DFT results

When the (010) face of Sc3NiCu2 in Cmmm, #65 (13.4 Å thick) is calculated with HSE06, the calculated VBM–CBM gap is 0.00 eV.
We ran r2SCAN on ZnAlNO in Pca21 and found that its calculated VBM–CBM gap is 2.74 eV.
When a two-dimensional crystal of ordered ZrSe0.5Te1.5 in Pm, #6 (1 layer thick) is calculated with HSE06+D3(BJ), the calculated VBM–CBM gap is 0.00 eV.
In the lab, SrSb2O6 (P-31m) shows a band gap of 5.0 eV (powder, optical). We ran GW (G0W0@HSE06) on SrSb2O6 in C2/m, #12 and found that its calculated VBM–CBM gap is 4.80 eV.